Simulation summary

Formula	Space group	System	Method	Remark	Result	experiment
Zn4SnSiO8	F-43m	+1.2% shear strain between [110] and [001]	PBEsol	-	energy relative to the unstrained structure 0.301 meV/atom; σ<sub>shear</sub> 0.778 GPa	-
ordered Mg<sub>0.5</sub>Hg<sub>0.5</sub>S	#160	(0001) in-plane biaxial strain of -2.4%	PET-OMAD-S (machine-learned potential)	-	energy relative to the unstrained structure 8.151 meV/atom; half-trace of the in-plane stress tensor (compression negative) -2.270 GPa	-
Ni<sub>6</sub>Sn<sub>2</sub>BiSb	#25	-	PBEsol	-	N(E) within ~0.2 eV of E<sub>F</sub> 0.520 states/eV per atom	-
ZrSSe	P3m1	on the lattice of SnSSe	PBE+D3(BJ)	-	lowest optical phonon frequency at Γ (imaginary shown as negative) 112.9 cm-1	-
K<sub>2</sub>Sb<sub>2</sub>HfS<sub>6</sub>	#147	-	PBEsol	-	formation enthalpy -1.0 eV per atom	-
ordered ScIn<sub>0.5</sub>Al<sub>0.5</sub>O<sub>3</sub>	#146	(0001) in-plane biaxial strain of -1%	mBJ	-	electron effective mass m* 2.74 m0	-
scandium monophosphide (ScP)	#194	-	LDA	-	V/N 22 A^3/atom	ScP (Fm-3m): volume 18.74 Å³/atom (diffraction)
YbC<sub>6</sub>	#194	(0001) in-plane biaxial strain of -2.25%	PBEsol	doubtful	N(E) within ~0.4 eV of E<sub>F</sub> 0.335 states/eV per atom; energy relative to the unstrained structure 27.11 meV/atom; half-trace of the in-plane stress tensor (compression negative) -19.78 GPa	-
K<sub>2</sub>Fe<sub>4</sub>Zn<sub>2</sub>O<sub>7</sub>	#136	-	PBE+U	-	formation enthalpy -1.5 eV per atom	-
PdIr	#166	(0001) in-plane biaxial strain of -2.4%	r2SCAN	-	V/N 14 A^3/atom	-
Na<sub>3</sub>V<sub>6</sub>N<sub>11</sub>	#100	-2% uniaxial deformation along [100]	PBEsol	-	computed minimum direct energy gap 1.209 eV	-
magnesium silicon nitride (MgSiN<sub>2</sub>)	#187	-	SevenNet-0 (machine-learned potential)	-	formation enthalpy -0.5 eV per atom	-